DFT results

CoCuAl4O8 in F-43m, #216 / PBEsol+SOC / net magnetic moment: 0.3 μB/atom
Ti2Si in I4/mcm, #140 / r2SCAN meta-GGA / formation energy: -0.7 eV/atom
Ga5N2PAs2 in R3m, -2.4% biaxial strain in the (0001) plane / r2SCAN meta-GGA / strain normal to the (0001) plane: 1.193 %
Pt2SSeTe2 in R3m, #160 / DFT-LDA / volume: 21 Å³/atom
Ta2GeSeTe in P3m1 / BEEF-vdW / density of states within about 0.2 eV of the Fermi level: 0.349 states/eV per atom
OF2 (oxygen difluoride) in Pnma, #62, at 4 GPa / DFT-LDA / mean electron effective mass: 1.67 m_e
La5Si4 in C2/m, #12 / r2SCAN meta-GGA / lattice constant a: 11.29 Å / lattice constant b: 4.580 Å / lattice constant c: 10.21 Å / density: 5.498 g/cm³ / mean distance to the nearest neighbour: 2.862 Å / β of the conventional cell: 112.6 °; vs experiment: La5Si4 (P41212): density 5.372 g/cm³ (X-ray)
CBrN in I4mm, #107 / optB88-vdW / mean electron effective mass: 0.73 m_e
BaMg2Si2O7 in C2/c, -2% uniaxial strain along [100] / r2SCAN meta-GGA / volume: 13 Å³/atom; vs experiment: unstrained BaMg2Si2O7 (C2/c): volume 13.19 Å³/atom (diffraction)
MgTiCuGa in Pmmm, #47 / r2SCAN meta-GGA / bulk modulus: 102 GPa
NbNi3 in Pmmn, +1.5% shear strain between [010] and [100] / HSE06 hybrid DFT / calculated band gap: 0.0 eV
HgF (mercury(I) fluoride) in F-43m, #216 / DFT-LDA (remark: doubtful: it includes the strain energy of another functional's geometry) / energy relative to the I4/mmm structure: 429.5 meV/atom